{"compound": "VOCl", "space_group": "Pmmn", "system": "-1.6% biaxial strain in the (001) plane", "method": "r2SCAN+D3(BJ)", "mean atomic volume [Å^3/atom]": 16.1, "experiment": "unstrained VOCl (Pmmn): volume = 16.44 Å³/atom (diffraction)"}
{"compound": "zinc-blende SiGe", "space_group": "F-43m", "method": "r2SCAN", "mean atomic volume [Å^3/atom]": 21.3}
{"compound": "Ga3AlSb4", "space_group": "P3m1", "method": "r2SCAN", "mean atomic volume [Å^3/atom]": 29.1}
{"compound": "KLaHfZrO6", "space_group": "I-4", "method": "r2SCAN", "mean atomic volume [Å^3/atom]": 13.7}